formula	symmetry	case	method	remark	total magnetic moment per atom [μ_B/atom]	lab value
Sb5Si3V4	P-4m2, no. 115	-	GGA-PBE	-	0.00	-
Mn4Co8Ga3Si	R-3m	-	GGA-PBE	-	1.07	-
awaruite (FeNi3)	-	+1.5% [001] uniaxial strain, lateral dimensions fixed	r²SCAN	-	1.33	unstrained FeNi3 (Cu3Au type, Pm-3m): saturation moment per atom 1.2 μB (0 K, ordered state)
alpha-cobalt	P63/mmc, no. 194	under an applied pressure of 6 GPa	WC	-	1.55	Co (P63/mmc) at ambient pressure: saturation moment per atom 1.72 μB (single crystal, Magnetization curves down to 2.4 K)
CoMnNiPt	Pmmm, no. 47	-	GGA-PBEsol	-	1.09	-
HfS4V	-	sheet, isotropic in-plane strain of +1%	GGA-PBEsol	-	0.17	-
NbNi3	Pm-3m, no. 221	-	LDA	-	0.00	-
Mn2Ni	P4/nmm, no. 129	-	LDA	-	0.00	-
FeNiO4Zn	Imma, no. 74	(100) biaxial strain, ε = +1%	optB88-vdW	-	0.00	-
CFe6Ga2	P4/mmm, no. 123	-	LDA (VWN)	-	1.10	-
CsF5FePd	Imma, no. 74	-	PBE+U	-	0.00	-
Cs2F4Ni	I4/mmm, no. 139	-	PBE+U	-	0.00	-
Ga2NiSe4	I-42m, no. 121	-	GGA-PBE	-	0.27	-
NbS8V3	C2/m, no. 12	-	LDA	-	0.16	-
B2FeNi3	Fmm2, no. 42	+2% uniaxial strain parallel to [010]	AM05	not the ground state	0.34	-
CoMnS	F-43m, no. 216	-	SCAN	-	1.33	-
Mn2CoNi	Pmmm	+1% biaxial strain in the (001) plane	LDA	-	0.00	-
manganese chromite	F-43m, no. 216	+2% biaxial strain in (001), no Poisson relaxation	PBEsol+U	-	0.86	unstrained MnCr2O4 (spinel, Fd-3m): saturation moment per atom 0.171 μB
Ti3VO8	Cm	-3% biaxial strain in the (001) plane, other dimensions held	LDA	-	0.08	-
Cl2CrO2Ti	Pmm2, no. 25	-	HSEsol	-	0.67	-
Cu6FeGeS8	F-43m, no. 216	(001) biaxial strain, ε = -1.6%	GGA-PBEsol	-	0.15	-
Heusler MnNi2Si	-	-	GGA-PBE	-	0.99	-
FeGe2Na5O8	C2, no. 5	-	r²SCAN	-	0.31	-
rutile vanadium dioxide	P42/mnm, no. 136	+2% uniaxial strain parallel to [001]	r2SCAN+rVV10	-	0.33	-